MgZn2Se3 (I-4m2) by PBEsol => density 4.589 g/cc, average nearest-neighbor distance ⟨d_NN⟩ 2.470 Å, cell parameter a 4.048 Å, length of lattice vector c 17.31 Å, average Se-site bond length (4 nearest neighbors) 2.486 Å
ZnTe (zinc telluride) (No. 216), +0.5% isotropic strain within the (001) plane by PBEsol => density 5.723 g/cc, average nearest-neighbor distance ⟨d_NN⟩ 2.630 Å, shortest bond length from Te to its first coordination sphere 2.630 Å, longest Te bond length in the first coordination shell 2.630 Å [measured: unstrained ZnTe (F-43m): density 5.7 g/cm³ (300 K)]
O4 Si1 Sn1 (No. 82) by r²SCAN => density 3.263 g/cc, average nearest-neighbor distance ⟨d_NN⟩ 1.677 Å, cell parameter a 5.251 Å, length of lattice vector c 7.780 Å, average Sn-site bond length (4 nearest neighbors) 1.936 Å
CdZnSe2 (cadmium zinc selenide) (No. 160) by PBEsol => density 5.513 g/cc, average nearest-neighbor distance ⟨d_NN⟩ 2.492 Å, cell parameter a 4.137 Å, length of lattice vector c 20.47 Å, average Se-site bond length (4 nearest neighbors) 2.545 Å
vacancy-ordered double perovskite Rb2TeBr6 (No. 225) by r²SCAN => density 4.031 g/cc, average nearest-neighbor distance ⟨d_NN⟩ 2.964 Å, cell parameter a 10.86 Å, average Te-site bond length (6 nearest neighbors) 2.714 Å [measured: a = 10.774 Å (synchrotron powder X-ray diffraction)]
C1 Mo1 Nb1 Si1 (No. 187) by PBEsol => density 7.260 g/cc, average nearest-neighbor distance ⟨d_NN⟩ 2.267 Å, cell parameter a 3.155 Å, length of lattice vector c 12.15 Å, average Si-site bond length (12 nearest neighbors) 2.887 Å
GaSb-I, -2.4% isotropic strain within the (001) plane by PBEsol => density 5.730 g/cc, average nearest-neighbor distance ⟨d_NN⟩ 2.623 Å, shortest bond length from Sb to its first coordination sphere 2.623 Å, longest Sb bond length in the first coordination shell 2.623 Å, strain component in the direction normal to (001) 2.076 % [measured: unstrained GaSb (sphalerite, F-43m): density 5.619 g/cm³]
AuGaO2 (gold gallium oxide) (No. 194) by PBEsol => density 10.35 g/cc, average nearest-neighbor distance ⟨d_NN⟩ 2.018 Å, cell parameter a 3.001 Å, length of lattice vector c 12.29 Å, average Au-site bond length (2 nearest neighbors) 2.076 Å
Hg2 S1 Se1 (No. 115) by PBEsol => density 7.809 g/cc, average nearest-neighbor distance ⟨d_NN⟩ 2.584 Å, average distance from S to its 4 nearest neighbors 2.563 Å, average distance from Se to its 4 nearest neighbors 2.650 Å
zinc-blende GaAs (F-43m) by PBEsol => density 5.295 g/cc, average nearest-neighbor distance ⟨d_NN⟩ 2.451 Å, cell parameter a 5.661 Å, average As-site bond length (4 nearest neighbors) 2.451 Å [measured: density 5307 kg/m³ (cubic, single crystal), a = 5.653 Å (cubic zinc blende, XRD peak at bulk reference position)]
Ta3AlC (tantalum aluminum carbide) (No. 221) by r²SCAN => density 12.42 g/cc, average nearest-neighbor distance ⟨d_NN⟩ 2.311 Å, cell parameter a 4.269 Å, average Ta-site bond length (2 nearest neighbors) 2.134 Å
4H diamond (C) (No. 194) by PBEsol => density 3.543 g/cc, average nearest-neighbor distance ⟨d_NN⟩ 1.537 Å, cell parameter a 2.507 Å, length of lattice vector c 8.271 Å, average C-site bond length (4 nearest neighbors) 1.541 Å [measured: C (hexagonal diamond (lonsdaleite, 2H), P63/mmc): density 3.52 g/cm³ (theoretical density from lattice constants)]